DFT results

Al2 Pd1 Sr1 Zn1 in I4mm | PBEsol | elastic tensor component C33 108.1 GPa | elastic tensor component C44 41.20 GPa | ν_VRH 0.303 | longitudinal sound velocity vl (polycrystalline) 4.662 km/s | polycrystalline shear wave velocity 2.479 km/s | elastic-constant Debye temperature TD 304.1 K
C4 Si1 Ti1 V2 in P3m1 | PBEsol | elastic tensor component C33 311.7 GPa | elastic tensor component C44 50.80 GPa | ν_VRH 0.348 | longitudinal sound velocity vl (polycrystalline) 8.431 km/s | polycrystalline shear wave velocity 4.070 km/s | elastic-constant Debye temperature TD 606.0 K
In3N2 in R-3m | HSE06+D3(BJ) | elastic tensor component C33 263.9 GPa | elastic tensor component C44 51.43 GPa | ν_VRH 0.276
Be1 S1 in P42/mnm | PBEsol | elastic tensor component C33 193.9 GPa | elastic tensor component C44 53.71 GPa | ν_VRH 0.282 | longitudinal sound velocity vl (polycrystalline) 8.069 km/s | polycrystalline shear wave velocity 4.445 km/s | elastic-constant Debye temperature TD 600.0 K
Ag2 Al1 Y3 in P-3m1 | PBEsol | elastic tensor component C33 129.0 GPa | elastic tensor component C44 27.96 GPa | Drude ħω_p (rms average over x, y and z) 2.614 eV | ħω_p,ab 2.820 eV | Drude plasma energy ħω_p along the c axis 2.146 eV | orientationally averaged ρλ figure of merit 26.30 10⁻¹⁶ Ω m²
Ag2 Ga1 In1 O4 in P-3m1 | PBEsol | elastic tensor component C33 376.4 GPa | elastic tensor component C44 12.75 GPa | ν_VRH 0.378
Au2 V3 in I4/mmm | PBEsol | elastic tensor component C33 226.7 GPa | elastic tensor component C44 63.96 GPa | ν_VRH 0.372 | longitudinal sound velocity vl (polycrystalline) 4.615 km/s | polycrystalline shear wave velocity 2.084 km/s | elastic-constant Debye temperature TD 286.7 K
Au4 Lu1 in I4/mmm | PBEsol | elastic tensor component C33 184.4 GPa | elastic tensor component C44 43.44 GPa | ν_VRH 0.390 | longitudinal sound velocity vl (polycrystalline) 3.268 km/s | polycrystalline shear wave velocity 1.386 km/s | elastic-constant Debye temperature TD 173.9 K
Ga3AlAsSb3 in P3m1 | HSE06 | elastic tensor component C33 128.8 GPa | elastic tensor component C44 29.20 GPa | ν_VRH 0.243 | Vickers hardness (empirical model) 5.333 GPa | longitudinal sound velocity vl (polycrystalline) 4.520 km/s | polycrystalline shear wave velocity 2.632 km/s
Ge1 In1 Te3 in P-31m | rVV10 | elastic tensor component C33 37.88 GPa | elastic tensor component C44 13.37 GPa | ν_VRH 0.304
Ge1 Mg4 Sn1 in R-3m | r2SCAN | elastic tensor component C33 111.4 GPa | elastic tensor component C44 41.86 GPa | ν_VRH 0.180 | longitudinal sound velocity vl (polycrystalline) 5.596 km/s | polycrystalline shear wave velocity 3.494 km/s | elastic-constant Debye temperature TD 400.1 K
Lu1 S3 Sc2 in P-3m1 | HSE06 | elastic tensor component C33 150.1 GPa | elastic tensor component C44 81.96 GPa | ν_VRH 0.283 | longitudinal sound velocity vl (polycrystalline) 5.703 km/s | polycrystalline shear wave velocity 3.136 km/s | elastic-constant Debye temperature TD 396.2 K
theta-TaN in P-6m2 | r2SCAN | elastic tensor component C33 860.2 GPa | elastic tensor component C44 248.3 GPa | highest phonon frequency at q = 0 for the cell used in the calculation 595.3 cm^-1 | ν_VRH 0.213 | longitudinal sound velocity vl (polycrystalline) 6.851 km/s | polycrystalline shear wave velocity 4.139 km/s
Cu1 F1 Sb1 Sr1 in P4/nmm | PBEsol | elastic tensor component C33 74.90 GPa | elastic tensor component C44 38.30 GPa | ν_VRH 0.311 | longitudinal sound velocity vl (polycrystalline) 3.945 km/s | polycrystalline shear wave velocity 2.064 km/s | elastic-constant Debye temperature TD 253.0 K
Al1 La1 Pt2 Ti1 in I-4m2 | PBEsol | elastic tensor component C33 183.7 GPa | elastic tensor component C44 29.00 GPa | Drude ħω_p (rms average over x, y and z) 2.929 eV | ħω_p,ab 3.384 eV | Drude plasma energy ħω_p along the c axis 1.682 eV | orientationally averaged ρλ figure of merit 16.75 10⁻¹⁶ Ω m²
Co1 Pt8 in I4/mmm | PBEsol | elastic tensor component C33 369.9 GPa | elastic tensor component C44 119.7 GPa | ν_VRH 0.346 | longitudinal sound velocity vl (polycrystalline) 4.462 km/s | polycrystalline shear wave velocity 2.162 km/s | elastic-constant Debye temperature TD 295.8 K
Be1 Ca1 H1 Sb1 in P3m1 | PBEsol | elastic tensor component C33 82.83 GPa | elastic tensor component C44 40.58 GPa | ν_VRH 0.193 | longitudinal sound velocity vl (polycrystalline) 5.169 km/s | polycrystalline shear wave velocity 3.189 km/s | elastic-constant Debye temperature TD 410.0 K
Cl6 Cu2 Sn1 in R-3 | LDA | elastic tensor component C33 33.95 GPa | elastic tensor component C44 9.56 GPa | ν_VRH 0.310
C3 V1 Zr2 in I4/mmm | PBEsol | elastic tensor component C33 547.5 GPa | elastic tensor component C44 160.7 GPa | Drude ħω_p (rms average over x, y and z) 4.303 eV | ħω_p,ab 4.121 eV | Drude plasma energy ħω_p along the c axis 4.646 eV | orientationally averaged ρλ figure of merit 12.38 10⁻¹⁶ Ω m²
C2 Mg1 Sb1 V4 in P-6m2 | PBEsol | elastic tensor component C33 219.0 GPa | elastic tensor component C44 78.53 GPa | ν_VRH 0.231 | longitudinal sound velocity vl (polycrystalline) 6.199 km/s | polycrystalline shear wave velocity 3.666 km/s | elastic-constant Debye temperature TD 511.0 K
Ag1 Au2 In1 Ni1 in P3m1 | PBEsol | elastic tensor component C33 192.6 GPa | elastic tensor component C44 27.60 GPa | ν_VRH 0.435 | longitudinal sound velocity vl (polycrystalline) 3.421 km/s | polycrystalline shear wave velocity 1.164 km/s | elastic-constant Debye temperature TD 150.7 K
Al1 As1 Ga4 N4 in I-4m2 | HSE06 | elastic tensor component C33 196.5 GPa | elastic tensor component C44 104.0 GPa | ν_VRH 0.292 | Vickers hardness (empirical model) 11.56 GPa | longitudinal sound velocity vl (polycrystalline) 6.836 km/s | polycrystalline shear wave velocity 3.702 km/s
Lu1 O6 Sb1 Zr1 in P312 | PBEsol | elastic tensor component C33 171.7 GPa | elastic tensor component C44 86.48 GPa | ν_VRH 0.293 | longitudinal sound velocity vl (polycrystalline) 6.063 km/s | polycrystalline shear wave velocity 3.280 km/s | elastic-constant Debye temperature TD 464.9 K
Ni1 Pt1 Si1 in P3m1 | PBEsol | elastic tensor component C33 186.2 GPa | elastic tensor component C44 61.54 GPa | Drude ħω_p (rms average over x, y and z) 5.332 eV | ħω_p,ab 5.429 eV | Drude plasma energy ħω_p along the c axis 5.134 eV | orientationally averaged ρλ figure of merit 11.12 10⁻¹⁶ Ω m²
Co1 Si1 Ta4 in I422 | HSE06 | elastic tensor component C33 387.5 GPa | elastic tensor component C44 104.6 GPa | ν_VRH 0.307 | longitudinal sound velocity vl (polycrystalline) 5.129 km/s | polycrystalline shear wave velocity 2.707 km/s | elastic-constant Debye temperature TD 360.2 K [lab value: Co1 Si1 Ta4 (P4/mcc): Debye temperature = 346 K (polycrystal, calorimetric, heat capacity at 0.6-10 K)]
Ga1 Si1 Zr4 in I422 | HSE06 | elastic tensor component C33 240.9 GPa | elastic tensor component C44 99.89 GPa | ν_VRH 0.223 | longitudinal sound velocity vl (polycrystalline) 5.995 km/s | polycrystalline shear wave velocity 3.582 km/s | elastic-constant Debye temperature TD 436.1 K
Cs1 I3 Na2 in P-3m1 | PBEsol0 | elastic tensor component C33 25.43 GPa | elastic tensor component C44 10.80 GPa | ν_VRH 0.286 | longitudinal sound velocity vl (polycrystalline) 2.461 km/s | polycrystalline shear wave velocity 1.347 km/s | elastic-constant Debye temperature TD 131.6 K
Co1 Ni1 Pt2 Si2 in R3m | HSE06 | elastic tensor component C33 214.6 GPa | elastic tensor component C44 104.6 GPa | ν_VRH 0.341 | longitudinal sound velocity vl (polycrystalline) 5.162 km/s | polycrystalline shear wave velocity 2.535 km/s | elastic-constant Debye temperature TD 356.7 K
TiCrRu6 in P4/mmm | PBEsol | elastic tensor component C33 433.6 GPa | elastic tensor component C44 198.1 GPa | highest phonon frequency at q = 0 for the cell used in the calculation 244.8 cm^-1 | ν_VRH 0.284 | longitudinal sound velocity vl (polycrystalline) 6.653 km/s | polycrystalline shear wave velocity 3.652 km/s
Ba2MgF6 in I4/mmm | PBEsol+D3 | elastic tensor component C33 90.45 GPa | elastic tensor component C44 41.14 GPa | ν_VRH 0.264 | longitudinal sound velocity vl (polycrystalline) 4.822 km/s | polycrystalline shear wave velocity 2.731 km/s | elastic-constant Debye temperature TD 370.9 K
Al4 Ni5 Ta1 in P4/mmm | PBEsol | elastic tensor component C33 233.5 GPa | elastic tensor component C44 129.9 GPa | ν_VRH 0.341
Br1 Cl2 Rb3 in P-3m1 | PBEsol | elastic tensor component C33 22.10 GPa | elastic tensor component C44 12.51 GPa | ν_VRH 0.286 | longitudinal sound velocity vl (polycrystalline) 2.929 km/s | polycrystalline shear wave velocity 1.604 km/s | elastic-constant Debye temperature TD 160.4 K